Calculated properties

When LaLu5Nb2O14 in C2/m, #12 is calculated with SevenNet-0 (machine-learned potential), the bulk modulus is 140 GPa. We ran DFT-HSE06 on aluminum substituting for gallium (Al_{Ga}) in LaPd2Ga in R-3m, #166 (1/8 substitution) and found that its substitution energy is -0.16 eV. When neutral antisite scandium on the zirconium sublattice (Sc_{Zr}) in MgScZr in P4/nmm, #129 (24-atom supercell, elemental reference states) is calculated with DFT-PBEsol, the formation energy is 0.01 eV. We ran DFT-r2SCAN on a neutral O vacancy in Ba2LaRuO6 in R-3 (30-atom cell) (remark: not the ground state) and found that its net spin moment of the cell is 7 μB and its largest spin moment on one atom is 1.638 μB. We ran MACE-MPA-0+D3(BJ) (machine-learned potential) on Au4In4Te3Se5 in P1, #1 and found that its volume is 30.1 Å³ per atom. When indium substituting for zirconium (In_{Zr}) in a sheet of ZrPtSSe3 (1/6 substitution) is calculated with DFT-HSE06, the theoretical widest gap near the Fermi level is 1.322 eV and the theoretical gap between filled and empty levels is 0.000 eV. As measured, SrTe (Fm-3m) has a smallest direct gap of 3.6 eV (optical spectroscopy). When SrTe in P63/mmc is calculated with sX-LDA, the theoretical smallest direct gap is 2.456 eV. When the (100) surface of Y2Sc2CSb2 in I4/mmm (6.7 Å film) is calculated with DFT-r2SCAN, the mean distance to the nearest neighbour is 2.538 Å, the distance between the film's outermost nuclei is 4.850 Å and the shortest distance between two atoms is 2.204 Å. We ran DFT-PBEsol on a neutral C vacancy (site 2 of 3) in CrHfCN in P3m1 (48-atom cell, from the pure elements) and found that its formation energy is 0.84 eV. When a neutral gallium interstitial (Ga_{i}) in Ga4NP2As in P3m1, #156 (32 atoms/cell) is calculated with vdW-DF3-opt2, the density of states within about 0.4 eV of the Fermi level is 0.105 states/eV per atom. When the (100) facet of Sc5SeS5 in C2/m, #12 (film 16.4 angstroms in thickness) is calculated with DFT-HSE06, the density of states within about 0.2 eV of the Fermi level is 0.273 states/eV per atom. When SrZn2AlSi in I4mm is calculated with DFT-HSE06, the density of states within about 0.2 eV of the Fermi level is 0.197 states/eV per atom. When the (010) facet of Li2NbO3 in C2/m, #12 (film 4.4 angstroms in thickness) is calculated with DFT-HSE06, the surface energy is 1.81 J/m². We ran r2SCAN+D3(BJ) on Hf2O in Pnnm, #58 and found that its volume is 15.1 Å³ per atom. When an isolated sheet of Pd2S3 in Pmmn, #59 (number of layers: 1) is calculated with HSE06+D3, the cleavage energy is 0.24 J/m². When a neutral rubidium vacancy (V_{Rb}) in RbNaZnS2 in C2/c, #15 (30 atoms/cell) is calculated with DFT (LDA) (remark: doubtful), the net spin moment of the cell is 0.000 μB and the largest spin moment on one atom is 0.000 μB.